First-principles data

When Pd-site Au in PdPt3CaB (P6/mmm) (site fraction 1/6) is calculated with r²SCAN, the a-axis lattice constant is 5.456 angstrom, the c lattice constant is 7.571 angstrom, the ⟨d⟩ from the doped site to its 6 NNs is 2.793 angstrom and the ΔV/V (per-atom volumes) is 0.461 %. When TiAs (Cmcm) is calculated with r²SCAN, the a-axis lattice constant is 3.640 angstrom, the b-axis length is 6.313 angstrom, the c lattice constant is 12.05 angstrom, the mass per unit volume is 5.891 g/cm³, the mean nearest-neighbour distance is 2.561 angstrom and the mean separation ⟨d⟩ between titanium and its 6 closest neighbors is 2.588 angstrom. When Ru substituting for Si in chalcopyrite ZnSiP2 (I-42d) (10% Ru) is calculated with HSE06, the a-axis lattice constant is 5.398 angstrom, the c lattice constant is 10.49 angstrom, the ⟨d⟩ from the doped site to its 4 NNs is 2.250 angstrom and the ΔV/V (per-atom volumes) is 0.073 %. We ran r²SCAN on Se-site N (6-fold site) in Ti3Se4 (P63/m) (12.5% N doping) and found that its a-axis lattice constant is 9.774 angstrom, its c lattice constant is 3.384 angstrom, its ⟨d⟩ from the doped site to its 6 NNs is 2.318 angstrom and its ΔV/V (per-atom volumes) is -7.744 %. When Zn-site Ag in wurtzite-stannite SnZnCu2S4 (site fraction 1/4) is calculated with r²SCAN, the a-axis lattice constant is 7.628 angstrom, the b-axis length is 6.637 angstrom, the c lattice constant is 6.339 angstrom, the ⟨d⟩ from the doped site to its 4 NNs is 2.506 angstrom and the ΔV/V (per-atom volumes) is 1.159 %. When Sc3YSb4 (Cmmm) is calculated with r²SCAN, the a-axis lattice constant is 8.447 angstrom, the b-axis length is 11.95 angstrom, the c lattice constant is 4.227 angstrom, the mass per unit volume is 5.534 g/cm³, the mean nearest-neighbour distance is 2.958 angstrom and the mean separation ⟨d⟩ between antimony and its 6 closest neighbors is 2.988 angstrom. When Mo-site Fe (next to 6 Mo, 4 Nb and 4 Ti) in Mo3NbTi2 (C2) (site fraction 1/12) is calculated with r²SCAN, the a-axis lattice constant is 4.378 angstrom, the b-axis length is 13.75 angstrom, the c lattice constant is 3.178 angstrom, the ⟨d⟩ from the doped site to its 14 NNs is 2.910 angstrom and the ΔV/V (per-atom volumes) is -1.461 %. We ran r²SCAN on Rh-site Au (8-fold site) in Zn4NiRh3 (P4/mmm) (site fraction 1/12) and found that its a-axis lattice constant is 2.975 angstrom, its c lattice constant is 11.74 angstrom, its ⟨d⟩ from the doped site to its 8 NNs is 2.654 angstrom and its ΔV/V (per-atom volumes) is 0.842 %. When Zn8Ag3La3 (C2/m) is calculated with r²SCAN, the a-axis lattice constant is 14.40 angstrom, the b-axis length is 8.970 angstrom and the c lattice constant is 4.544 angstrom. When ZnCu5Sc6 (Cmmm) is calculated with r²SCAN, the a-axis lattice constant is 4.589 angstrom, the b-axis length is 13.78 angstrom and the c lattice constant is 6.529 angstrom. We ran r²SCAN on Pb substituting for Sr (12-fold site) in Ruddlesden–Popper Sr3Ti2O7 (I4/mmm) (1 in 12) and found that its a-axis lattice constant is 3.906 angstrom, its c lattice constant is 20.36 angstrom, its ⟨d⟩ from the doped site to its 12 NNs is 2.785 angstrom and its ΔV/V (per-atom volumes) is 0.269 %. We ran PBEsol on HfSrO3 (Cmcm) and found that its a-axis lattice constant is 8.093 angstrom, its b-axis length is 8.193 angstrom and its c lattice constant is 8.151 angstrom. We ran PBEsol on Sn7Ge3Si4 (P1) and found that its a-axis lattice constant is 4.242 angstrom, its b-axis length is 4.243 angstrom and its c lattice constant is 24.93 angstrom. We ran r²SCAN on vanadium-site Mg in AlV2C MAX phase (site fraction 1/16) and found that its a-axis lattice constant is 2.895 angstrom, its c lattice constant is 13.22 angstrom, its ⟨d⟩ from the doped site to its 3 NNs is 2.153 angstrom and its ΔV/V (per-atom volumes) is 1.518 %. When S-site Cl (site 8 of 10) in Ti2ZrHf2S10 (P3m1) (site fraction 1/30) is calculated with r2SCAN+rVV10, the a-axis lattice constant is 3.554 angstrom, the c lattice constant is 29.10 angstrom, the ⟨d⟩ from the doped site to its 3 NNs is 2.659 angstrom and the ΔV/V (per-atom volumes) is -0.200 %. When Tl-site Ga in Tl2CuAgCl6 (I4/mmm) (site fraction 1/8) is calculated with PBEsol, the a-axis lattice constant is 6.862 angstrom and the c lattice constant is 9.756 angstrom. We ran PBEsol on DyRh2Si2 (I4/mmm) and found that its a-axis lattice constant is 4.019 angstrom and its c lattice constant is 9.913 angstrom. In experiments on it, a = 4.022, c = 9.9 Å. When Sb-site Ge (site 5 of 7) in Al3In4Sb7 (Cm) (site fraction 1/21) is calculated with r²SCAN, the a-axis lattice constant is 19.66 angstrom, the b-axis length is 4.491 angstrom, the c lattice constant is 11.03 angstrom, the ⟨d⟩ from the doped site to its 4 NNs is 2.613 angstrom and the ΔV/V (per-atom volumes) is -0.971 %. We ran PBEsol on TaFeBa2O6 (P4/mmm) (remark: not the ground state) and found that its a-axis lattice constant is 3.977 angstrom and its c lattice constant is 8.279 angstrom. We ran r²SCAN on Hf substituting for Sc (site 3 of 3) in ScInN2 (P1) (1 in 6) and found that its a-axis lattice constant is 3.568 angstrom, its b-axis length is 5.537 angstrom, its c lattice constant is 9.406 angstrom, its ⟨d⟩ from the doped site to its 4 NNs is 2.060 angstrom and its ΔV/V (per-atom volumes) is 1.279 %. When In6Ir4Sr (I-42m) is calculated with r²SCAN, the a-axis lattice constant is 6.987 angstrom, the c lattice constant is 9.995 angstrom, the mass per unit volume is 10.52 g/cm³, the mean nearest-neighbour distance is 2.702 angstrom and the shortest nearest-neighbor distance is 2.609 angstrom. We ran r²SCAN on Rh-site Pd (next to 11 Nb and 3 Rh) in Rh3Nb13 (Amm2) (site fraction 1/6) and found that its a-axis lattice constant is 6.569 angstrom, its b-axis length is 9.197 angstrom, its c lattice constant is 9.113 angstrom, its ⟨d⟩ from the doped site to its 14 NNs is 3.012 angstrom and its ΔV/V (per-atom volumes) is 0.265 %. When AuCo4Sc (F-43m) is calculated with r²SCAN, the a-axis lattice constant is 6.837 angstrom. When vanadium-site Ta in VMoSe2Te2 (P3m1) (site fraction 1/4) is calculated with r2SCAN+rVV10, the a-axis lattice constant is 3.464 angstrom, the c lattice constant is 13.55 angstrom, the ⟨d⟩ from the doped site to its 6 NNs is 2.658 angstrom and the ΔV/V (per-atom volumes) is 1.350 %. When Sr-site Ca in ZnPt2MgSr (I-4m2) (site fraction 1/5) is calculated with r²SCAN, the a-axis lattice constant is 4.158 angstrom, the c lattice constant is 11.71 angstrom, the ⟨d⟩ from the doped site to its 16 NNs is 3.395 angstrom and the ΔV/V (per-atom volumes) is -1.102 %. We ran r²SCAN on NbPd8 (I4/mmm) and found that its a-axis lattice constant is 8.308 angstrom, its c lattice constant is 3.940 angstrom, its mass per unit volume is 11.53 g/cm³, its mean nearest-neighbour distance is 2.730 angstrom and its mean separation ⟨d⟩ between palladium and its 12 closest neighbors is 2.778 angstrom. We ran r²SCAN on Au8Cr (I4/mmm) and found that its a-axis lattice constant is 8.758 angstrom, its c lattice constant is 4.071 angstrom, its mass per unit volume is 17.32 g/cm³, its mean nearest-neighbour distance is 2.873 angstrom and its shortest nearest-neighbor distance is 2.861 angstrom. When AlIn2Sc3N6 (P-3m1) is calculated with r²SCAN, the a-axis lattice constant is 3.194 angstrom and the c lattice constant is 15.42 angstrom. We ran HSE06 on Ti-site Te in TiO2-II (Pbcn) (site fraction 1/8) and found that its a-axis lattice constant is 4.623 angstrom, its b-axis length is 5.531 angstrom, its c lattice constant is 4.964 angstrom, its ⟨d⟩ from the doped site to its 6 NNs is 2.110 angstrom and its ΔV/V (per-atom volumes) is 4.617 %. When Sb substituting for S (5-fold site) in CsPS3 (Immm) (1 in 18) is calculated with HSE06, the a-axis lattice constant is 7.348 angstrom, the b-axis length is 9.583 angstrom, the c lattice constant is 9.688 angstrom, the avg. dopant–NN distance is 2.433 angstrom and the ΔV/V (per-atom volumes) is 2.477 %. We ran HSE06 on Rh2O3(II) and found that its a-axis lattice constant is 7.222 angstrom, its b-axis length is 5.146 angstrom, its c lattice constant is 5.367 angstrom, its mass per unit volume is 8.452 g/cm³, its mean nearest-neighbour distance is 1.992 angstrom and its shortest nearest-neighbor distance is 1.976 angstrom. Experiment gives it a = 7.243, b = 5.169, c = 5.381 Å (diffraction, on the paper's own axes) and a density of 8.28 g/cm³ (high-pressure orthorhombic, directly measured density). When Mo5Al (C2/m) is calculated with r²SCAN, the a-axis lattice constant is 9.870 angstrom, the b-axis length is 3.148 angstrom, the c lattice constant is 6.312 angstrom, the mass per unit volume is 9.068 g/cm³, the mean nearest-neighbour distance is 2.686 angstrom and the angle β between the conventional lattice vectors a and c is 108.9 °.